formula; space group; system; theory; lowest direct QP gap from one-shot GW starting from r2SCAN [eV]; offset of the smallest direct gap above the band gap in G0W0 starting from r2SCAN [eV]; observed
cubic perovskite LiBaH3; -; -; G0W0 from r2SCAN; 4.64; 0.38; -
SnS; Cmc2_1, no. 36; -; G0W0 from r2SCAN; 1.66; 0.14; SnS (orthorhombic puckered-layer (Pmcn), Pnma): smallest direct gap = 1.28 eV (300 K, polarized reflection/transmission)
delafossite AgScO2; -; -; G0W0 from r2SCAN; 4.35; 0.64; -
RbAcMg2S4; R-3m, no. 166; -; G0W0 from r2SCAN; 4.75; 0.15; -
BaGa2GeSe6; P1, no. 1; -; G0W0 from r2SCAN; 3.25; 0.05; BaGa2GeSe6 (R3): band gap = 2.81 eV
ZnS2O7; C2, no. 5; -; G0W0 from r2SCAN; 8.94; 0.31; -
HfOS; P2_13, no. 198; -; G0W0 from r2SCAN; 5.10; 0.74; -
Li7N2Br; Cmmm, no. 65; start: r²SCAN; G0W0 from r2SCAN; 3.39; 0.22; -
xenotime YPO4; -; -; G0W0 from r2SCAN; 9.31; 0.05; optical gap = 8.55 eV (powder, 7 K, exciton peak in VUV luminescence excitation spectrum)
InTeF7; P21; start: r²SCAN; G0W0 from r2SCAN; 7.24; 0.00; -
Li2SeBr6; P-31m; -; G0W0 from r2SCAN; 3.74; 0.05; -
BeB2O3F2; R3, no. 146; start: r²SCAN; G0W0 from r2SCAN; 11.86; 0.07; -
Hf2GeO6; C2/c, no. 15; start: r²SCAN; G0W0 from r2SCAN; 6.84; 0.09; -
HfOSe; P4/nmm, no. 129; start: r²SCAN; G0W0 from r2SCAN; 1.91; 0.00; -
Cs2Cd3S4; Ibam, no. 72; start: r²SCAN; G0W0 from r2SCAN; 3.54; 0.00; -
LuHO; P42/mmc; start: r²SCAN; G0W0 from r2SCAN; 5.18; 0.60; -
wurtzite MgTe; P6_3mc, no. 186; start: r²SCAN; G0W0 from r2SCAN; 4.14; 0.00; band gap = 3.49 eV (β, wurtzite, direct)
CsAg2AuTe2; P1, no. 1; start: r²SCAN; G0W0 from r2SCAN; 1.72; 0.07; -
Li3SCl; P6_3mc, no. 186; start: r²SCAN; G0W0 from r2SCAN; 6.35; 0.00; -
CsBr2F; P4/mmm, no. 123; -; G0W0 from r2SCAN; 4.70; 0.09; -
BaSrS4; C2, no. 5; start: r²SCAN; G0W0 from r2SCAN; 3.42; 0.02; -
anti-Ruddlesden–Popper Ca4As2O; -; -; G0W0 from r2SCAN; 2.88; 0.27; -
Ca2Y2BeN4; P4/nmm; start: r²SCAN; G0W0 from r2SCAN; 1.53; 0.00; -
Li2SiN2; I-42d, no. 122; start: r²SCAN; G0W0 from r2SCAN; 6.89; 0.22; -
half-Heusler TaIrSn; -; start: r²SCAN; G0W0 from r2SCAN; 2.11; 0.76; smallest direct gap = 2.4 eV (powder, diffuse reflectance)
Si3O5F2; Ama2, no. 40; start: r²SCAN; G0W0 from r2SCAN; 10.75; 0.18; -
Pt2SBr2; Pmmm; start: r²SCAN; G0W0 from r2SCAN; 1.99; 0.45; -
NaBeF3; P2_13, no. 198; start: r²SCAN; G0W0 from r2SCAN; 12.26; 0.03; -
orthorhombic Ba2SiO4; Pnma; start: r²SCAN; G0W0 from r2SCAN; 7.47; 0.00; -
RbAuSe; Cmcm, no. 63; start: r²SCAN; G0W0 from r2SCAN; 3.69; 0.30; -
SiP2O7; P6_3/m, no. 176; -; G0W0 from r2SCAN; 10.10; 0.00; -
KInI2; P4/mmm, no. 123; start: r²SCAN; G0W0 from r2SCAN; 2.95; 0.00; -